First-principles data

high-pressure clinoenstatite (MgSiO<sub>3</sub>) (C2/c, monoclinic), -2.25% biaxial (001) strain at constant perpendicular cell length | DFT (r2SCAN) (remark: without LO-TO splitting) | top optical phonon: 1104 cm-1; vs expt.: unstrained MgSiO3 (R-3): highest zone-centre phonon 802 cm⁻¹ (powder, 293 K, Raman spectroscopy)
Zr<sub>3</sub>Mo (Immm, orthorhombic) | DFT (r2SCAN) (remark: without LO-TO splitting) | top optical phonon: 191 cm-1
zinc-blende AlP, uniaxial [111] strain of +3.6%, laterally clamped | DFT-PBEsol (remark: without LO-TO splitting) | top optical phonon: 419 cm-1; vs expt.: unstrained AlP (zincblende, F-43m): zone-centre TO phonon 439.4 cm⁻¹ (single crystal)
InGa<sub>5</sub>Al<sub>2</sub>As<sub>8</sub> (R3m, rhombohedral) | PET-OMAD-S (machine-learned potential) (remark: without LO-TO splitting) | top optical phonon: 361 cm-1
half-Heusler ScRhTe, under biaxial strain of +0.75% in the (001) plane | hybrid DFT (HSE06) (remark: without LO-TO splitting) | top optical phonon: 230 cm-1
CdS (P3<sub>1</sub>21, trigonal) | BLYP (remark: without LO-TO splitting) | top optical phonon: 280 cm-1; vs expt.: CdS (F-43m): highest zone-centre phonon 246 cm⁻¹ (film, 4.1 nm, 100 K, in situ resonant Raman)
Ti<sub>4</sub>ZrRh (P4/mmm, tetragonal) | hybrid DFT (HSE06) (remark: without LO-TO splitting) | top optical phonon: 333 cm-1
AlB2 (P6/mmm), -0.5% uniaxial strain along [0001] | hybrid DFT (HSE06) (remark: without LO-TO splitting) | top optical phonon: 1014 cm-1; vs expt.: unstrained AlB2 (hexagonal AlB2-type, P6/mmm): highest zone-centre phonon 980 cm⁻¹ (Raman scattering)
In<sub>2</sub>Al<sub>2</sub>PAs<sub>3</sub> (P-4m2, tetragonal) | BEEF-vdW (remark: without LO-TO splitting) | top optical phonon: 358 cm-1
NaBi<sub>2</sub>TaO<sub>6</sub> (R3, rhombohedral) | DFT (r2SCAN) (remark: without LO-TO splitting) | top optical phonon: 732 cm-1
B<sub>3</sub>N<sub>2</sub>P (Imm2, orthorhombic), under biaxial strain of +1.2% in the (100) plane | GFN1-xTB (tight binding) (remark: without LO-TO splitting) | top optical phonon: 951 cm-1
Rh2In3 (P-3m1), -2.4% uniaxial strain along [0001] | DFT-PBEsol (remark: without LO-TO splitting) | top optical phonon: 227 cm-1
zircon-type HfSiO<sub>4</sub> | PBEsol+SOC (remark: without LO-TO splitting) | top optical phonon: 1007 cm-1; vs expt.: highest zone-centre phonon 1022 cm⁻¹ (powder, Raman spectroscopy)
Sc<sub>2</sub>Co<sub>3</sub>Ga (R-3m, rhombohedral) | DFT-PBEsol (remark: without LO-TO splitting) | top optical phonon: 352 cm-1
Pb<sub>5</sub>S<sub>3</sub>Se<sub>2</sub> (R-3m, rhombohedral), uniaxially strained by -4.5% along [0001] | DFT (r2SCAN) (remark: without LO-TO splitting) | top optical phonon: 229 cm-1
MnAg2AuS4 (I-42m), +1% biaxial strain in the (001) plane | hybrid DFT (HSE06) (remark: without LO-TO splitting) | top optical phonon: 331 cm-1
CaSnTi<sub>2</sub>O<sub>6</sub> (Amm2, orthorhombic) | DFT-PBEsol (remark: without LO-TO splitting) | top optical phonon: 820 cm-1
Al2PbBr6 (R3) | PET-OMat-S+D3(BJ) (machine-learned potential) (remark: without LO-TO splitting) | top optical phonon: 463 cm-1
Mg2Zn2SSe3 (P3m1), -2% uniaxial strain along [11-20] | DFT-PBEsol (remark: without LO-TO splitting) | top optical phonon: 369 cm-1
SrBi<sub>2</sub>O<sub>4</sub> (R-3m, rhombohedral), uniaxial [11-20] strain of +4.5%, laterally clamped | r2SCAN+D3(BJ) (remark: without LO-TO splitting) | top optical phonon: 695 cm-1
YPtAu2 (I4/mmm) | DFT-PBEsol (remark: without LO-TO splitting) | top optical phonon: 183 cm-1
CoSnCl5F (P1) | PET-OMat-S (machine-learned potential) (remark: without LO-TO splitting) | top optical phonon: 372 cm-1
ScBiO<sub>3</sub> (R-3, rhombohedral), at 2 gigapascals | DFT-PBEsol (remark: without LO-TO splitting) | top optical phonon: 573 cm-1
Ti3MoWAl (I4/mmm) | PET-MAD-S 1.6 (machine-learned potential) (remark: without LO-TO splitting) | top optical phonon: 329 cm-1